Simulation summary

Al5 Sr2 Zn3 (P-4m2), +1.5% biaxial strain in the (110) plane by PET-OMAD-S (machine-learned potential) -> strain energy E_s 3.064 meV/atom, average of the two in-plane principal stresses (tension taken as positive) 1.551 GPa
1T-TiSe2 (P-3m1), +1.5% uniaxial strain along [1-100], other dimensions held by r2SCAN+D3(BJ) -> average nearest-neighbor distance 2.549 Å, minimum distance from Se to its nearest neighbors 2.549 Å, longest Se bond length in the first coordination shell 2.561 Å
Au1 In1 Sc1 (P-62m) by DFT-LDA -> theoretical electronic band gap 0.00 eV
ordered Ge0.25Sn0.75O2 (P2/m) by GLLB-SC -> harmonic mean of the directional hole effective masses 1.790 m0
infinite-layer nickelate GdNiO2, at 8 GPa by HSEsol -> theoretical electronic band gap 0.00 eV
ordered VSi0.5Ge0.5 (Pmc21) by r²SCAN (remark: doubtful) -> E_f -0.27 eV per atom
D022 VPt3, -3% uniaxial strain along [001] by r²SCAN -> total magnetic moment per atom 0.25 Bohr magnetons per atom [measured: unstrained VPt3 (I4/mmm): saturation moment per atom = 0.025 μB (4.2 K, high-field magnetization to 150 kOe)]
Co4 Pt1 Ti3 (R-3m) by HSE -> elastic constant C33 355.3 GPa, elastic constant C44 72.03 GPa, Poisson's ratio (Voigt–Reuss–Hill average) 0.338, isotropic aggregate V_P 5.882 km/s, aggregate shear-wave velocity V_S 2.910 km/s, Debye temperature derived from elastic moduli 419.4 K
Sc4NiPd2Zn (R-3m) by HSE -> lowest Γ-point phonon frequency excluding acoustic modes (imaginary reported as negative) 58.35 1/cm
Li1 Na1 O2 Zn1 (P3m1) by GGA-PBEsol (remark: doubtful) -> harmonic mean of the directional hole effective masses 0.972 m0
Sc3As2Te (P63/mmc) by PET-OMat-S (machine-learned potential) -> Voigt–Reuss–Hill shear modulus 47.66 GPa, modulus of elasticity (Hill average) 118.0 GPa, elastic constant C11 131.1 GPa, elastic constant C12 43.31 GPa, elastic constant C13 51.76 GPa, elastic constant C33 120.9 GPa
Zn2PAs3 (Cmc21) by GGA-PBEsol -> E_f -0.04 eV per atom
rock-salt hafnium(III) nitride by GGA-PBEsol (remark: without LO-TO splitting) -> highest Γ-point phonon frequency 503 1/cm
Cu1 S2 Se1 Y4 (P2/m) by r²SCAN -> average DOS within approximately ±0.2 eV of the Fermi level 0.550 states/eV per atom
GdScCu4 (P21/m) by r²SCAN (remark: doubtful: it includes the strain energy of another functional's geometry) -> energy relative to the Pmna ordering -0.742 meV/atom
Co14 Fe1 Pt1 (Amm2) by r²SCAN -> average DOS within approximately ±0.4 eV of the Fermi level 0.756 states/eV per atom, spin polarization near the Fermi level -66.05 %, largest on-site spin moment 3.029 μB
Ta3 Ti2 V3 (Immm), at 20 GPa by r²SCAN -> longest V bond length in the first coordination shell 3.080 Å, relative change in volume ΔV/V_0 -9.377 %
Sb2 Se1 Y3 (Immm) by r²SCAN -> average DOS within approximately ±0.2 eV of the Fermi level 0.286 states/eV per atom, Voigt–Reuss–Hill shear modulus 43.25 GPa, modulus of elasticity (Hill average) 107.2 GPa, Poisson's ratio (Voigt–Reuss–Hill average) 0.240, isotropic aggregate V_P 4.654 km/s, aggregate shear-wave velocity V_S 2.723 km/s
Ni1 Ta7 (I4/mmm), at 4.5 GPa by PBEsol+DMFT -> largest screened d-shell local moment in the paramagnetic phase 0.064 μB, maximum instantaneous local moment of a d shell 1.082 μB, m*/m_band 1.024
Cr2B3 (Cmcm) by SCAN -> average DOS within approximately ±0.2 eV of the Fermi level 0.560 states/eV per atom
Bi2 Se3 Sn3 Te3 (C2/m), +3% biaxial strain in the (010) plane by GGA-PBEsol -> V/N 31.8 Å3/atom
La2Ni4Sb2CN (C2/m) by GGA-PBEsol -> V/N 16.1 Å3/atom
S1 Se9 Sn3 V2 (P3m1), on the lattice of Ta2Sn3SSe9 by rev-vdW-DF2 -> total magnetic moment per atom 0.14 Bohr magnetons per atom
Li2PtBr6 (Fm-3m) by GGA-PBEsol -> lowest Γ-point phonon frequency excluding acoustic modes (imaginary reported as negative) -171.3 1/cm, extraordinary minus ordinary refractive index 0.000
Bi2 S4 Sr1 (R-3m), on the lattice of CaBi2S4 by rev-vdW-DF2 -> Voigt–Reuss–Hill shear modulus 28.07 GPa, modulus of elasticity (Hill average) 71.38 GPa, elastic constant C11 102.7 GPa, elastic constant C12 33.08 GPa, elastic constant C13 35.74 GPa
CrAg5 (Cmmm), spins up-up-down by DFT-LDA -> average DOS within approximately ±0.4 eV of the Fermi level 0.398 states/eV per atom, spin polarization near the Fermi level 4.62 %, largest on-site spin moment 3.672 μB, relative energy (ferromagnetic start = 0) -0.211 meV per Cr atom
Ag2 Cu1 Fr1 S2 (C2/m) by GGA-PBEsol -> theoretical electronic band gap 1.69 eV
spinel trizirconium tetranitride by LAK (remark: doubtful: it includes the strain energy of another functional's geometry) -> energy relative to the I-43d phase -89.49 meV/atom
Al3 Mo4 Nb1 (P4/mmm) by PET-OMat-S (machine-learned potential) (remark: without LO-TO splitting) -> highest Γ-point phonon frequency 353 1/cm
CuPt-ordered GaP0.5As0.5, at 1 GPa by r²SCAN -> V/N 21.2 Å3/atom
ordered Cd0.2Hg0.6Mg0.2Se (Imm2), at 4.5 GPa by B3LYP -> theoretical electronic band gap 1.13 eV
tantalum(IV) selenide (R3m), at 6 GPa by vdW-DF-C09 -> V/N 19.8 Å3/atom [measured: TaSe2 (P63/mmc) at ambient pressure: volume = 21.67 Å³/atom (diffraction)]